Computed values

Task: estimate the SevenNet-l3i5 (machine-learned potential) result for Ru₃Sr₂BaO₉ (Cmmm).
Answer: bulk modulus B 164 GPa

Task: estimate the MACE-MPA-0 (machine-learned potential) result for Ni6TaGeSi (P-6).
Answer: bulk modulus B 185 GPa

As measured, ZnO (P63mc) has a bulk modulus of 142.6 GPa (wurtzite, x-ray diffraction under pressure).
Task: estimate the LDA result for wurtzite ZnO (P63mc).
Answer: bulk modulus B 162 GPa

Task: estimate the MACE-MPA-0 (machine-learned potential) result for Mn₃Pt₃Fe₂ (P4mm).
Answer: bulk modulus B 110 GPa

Task: estimate the SevenNet-0 (machine-learned potential) result for GaIn₆As₇ (R3m).
Answer: bulk modulus B 42 GPa

Task: estimate the PBE result for ordered Hf₀.₅Zr₀.₅ (R-3m).
Answer: bulk modulus B 96 GPa

Task: estimate the rev-vdW-DF2 result for 2H-tungsten ditelluride.
Answer: bulk modulus B 40 GPa

Task: estimate the SevenNet-l3i5 (machine-learned potential) result for MnFePt6 (P4/mmm).
Answer: bulk modulus B 219 GPa